In the lab, LiCoO2 (R-3m) shows a shear modulus of 80 GPa (pulse-echo ultrasound), a Young's modulus of 198 GPa (pulse-echo ultrasound) and a Poisson's ratio of 0.24 (pulse-echo ultrasound). According to DFT (LDA), layered LiCoO2 has an isotropic shear modulus of 97.6 GPa, an isotropic Young's modulus of 247 GPa, an isotropic Poisson's ratio of 0.263, an elastic constant C11 of 396 GPa, an elastic constant C12 of 125 GPa and an elastic constant C13 of 84.0 GPa.
In the lab, Ba5Nb4O15 (P-3m1) shows a volume of 14.28 Å³/atom (298 K, diffraction). At the MS2 level, hexagonal perovskite Ba5Nb4O15 shows a volume of 14.3 Å³/atom.
According to PBE0, La4FeSb2Se10 (Pbcm, #57) has a spin moment of Fe of 3.42 μB.
At the SCAN level, Cd2SiO4 (Fddd) shows an elastic constant C33 of 295 GPa, an elastic constant C44 of 24.7 GPa and an elastic constant C66 of 42.9 GPa.
According to HSE06+D3, Rb2TeI6 (Fm-3m, #225) has a calculated least direct gap of 2.08 eV.
In the lab, YbAs (Fm-3m) shows a volume of 23.12 Å³/atom (diffraction). According to DFT-PBEsol, NaCl-type YbAs has a volume of 23.1 Å³/atom.
Measurements on Tl3AsSe3 (R3m) find a C11 of 33.9 GPa (acoustic velocity). According to SCAN, Tl3AsSe3 (R3m) has an isotropic shear modulus of 5.54 GPa, an isotropic Young's modulus of 15.2 GPa, an isotropic Poisson's ratio of 0.371, an elastic constant C11 of 26.3 GPa, an elastic constant C12 of 15.6 GPa and an elastic constant C13 of 16.7 GPa.
When CaAl2 (Fd-3m) is measured, the formation enthalpy is -100 kJ/mol, or -0.346 eV/atom. At the BEEF-vdW level, MgCu2-type CaAl2 shows a formation energy of -0.32 eV/atom.